Calculated properties

1. ZrNb₂Ti₃Ge₂Si in Amm2, No. 38: GGA-PBEsol atomic volume 16.4 A^3/atom
2. BeAg₂SnTe₄ in Fmm2, No. 42: MACE-MPA-0 (machine-learned potential) atomic volume 31.0 A^3/atom
3. Fe₂Mn₃Pt in P3̄m1, No. 164, -3.6% biaxial strain in the (0001) plane: GGA-PBEsol atomic volume 11.5 A^3/atom
4. ordered Hf₀.₂Ti₀.₈C in R3̄m, No. 166, +1.5% uniaxial strain along [11-20]: r2SCAN meta-GGA atomic volume 10.7 A^3/atom
5. Lu₃AlO₆ in Cmc2₁, No. 36, +3.6% biaxial strain in the (100) plane: r2SCAN meta-GGA atomic volume 13.0 A^3/atom
6. MoPt in Pmma, +0.5% uniaxial strain along [100]: PET-MAD-S 1.6 (machine-learned potential) atomic volume 15.1 A^3/atom
7. Ni4Pt4Cu in I4/mmm, -1.5% biaxial strain in the (110) plane: GGA-PBEsol atomic volume 12.6 A^3/atom
8. Cs₂BaSn₂Te₄ in C2/m, No. 12: GGA-PBEsol atomic volume 40.7 A^3/atom
9. ZnGaSnBi₃ in Imm2, No. 44: BEEF-vdW atomic volume 36.6 A^3/atom
10. C10H8Br2F2N2Pd in P-1, at 0.5 GPa: rVV10 atomic volume 11.6 A^3/atom
11. CrMn₂ in Fd3̄m, No. 227: vdW-DF3-opt1 atomic volume 10.9 A^3/atom
12. Pt₂CoPdNi₄Si₄ in Amm2, No. 38, -1% biaxial strain in the (001) plane: PET-OMat-S (machine-learned potential) atomic volume 12.3 A^3/atom
13. C₁₄H₁₆N₂Te₆ in P1̄, No. 2, at 4 GPa: rVV10 atomic volume 11.5 A^3/atom
14. Ti₂Au₂C in R3̄m, No. 166: DFT-LDA atomic volume 13.9 A^3/atom
15. Lu₃Si₇ in Cmmm, No. 65: HSE06 hybrid DFT atomic volume 17.7 A^3/atom
16. BaSr₂Ca₃ in P4/mmm, No. 123, -2% biaxial strain in the (100) plane: r2SCAN+D3(BJ) atomic volume 49.8 A^3/atom
17. tetragonal zircon bismuth orthovanadate: HSE06 hybrid DFT atomic volume 14.3 A^3/atom [measured: volume 14.63 Å³/atom (diffraction)]
18. PdGeF6 in R-3m: GGA-PBEsol (remark: doubtful) atomic volume 15.6 A^3/atom
19. chalcopyrite copper indium ditelluride, -2.25% uniaxial strain along [001]: r2SCAN meta-GGA atomic volume 30.1 A^3/atom [measured: unstrained CuInTe2 (I-42d): volume 29.33 Å³/atom (diffraction)]
20. SnPbSeTe in I4̄m2, No. 119: MACE-MPA-0 (machine-learned potential) atomic volume 31.7 A^3/atom
21. Ba₂TiMoO₆ in Fm3̄m, No. 225: GGA-PBEsol atomic volume 12.7 A^3/atom
22. BaLaNSe in Pca2₁, No. 29: GGA-PBEsol atomic volume 29.3 A^3/atom
23. RuFe2ZnC in P4/mmm: MACE-MPA-0 (machine-learned potential) atomic volume 11.7 A^3/atom
24. CrGaBr2F in P4/mmm, spins alternating (001) planes: GGA-PBEsol atomic volume 21.3 A^3/atom
25. thallium(I) hexafluoroantimonate in R3̄, No. 148: HSE06 hybrid DFT atomic volume 17.8 A^3/atom
26. Rb₃NiH₆ in Fm3̄m, No. 225: r2SCAN meta-GGA atomic volume 16.1 A^3/atom
27. ordered Co₃Al₂.₅Ga₁.₅ in Pm, No. 6, Pm order with 75% unlike pairs: r2SCAN meta-GGA atomic volume 12.7 A^3/atom
28. α-sodium cobalt oxide, +0.5% uniaxial strain along [1-100]: WC atomic volume 9.4 A^3/atom
29. Fe6SnSi in P4/mmm, +3.6% uniaxial strain along [110]: GGA-PBEsol atomic volume 11.9 A^3/atom
30. ZrNbSi₂Bi₂ in P4mm, No. 99: mBEEF atomic volume 20.0 A^3/atom
31. Nb₃RhCo₄Ir₄ in P2/m, No. 10: GGA-PBEsol atomic volume 13.3 A^3/atom
32. ScAl₂Ga₂N₅ in I4̄m2, No. 119, +0.5% biaxial strain in the (001) plane: HSE06 hybrid DFT atomic volume 11.6 A^3/atom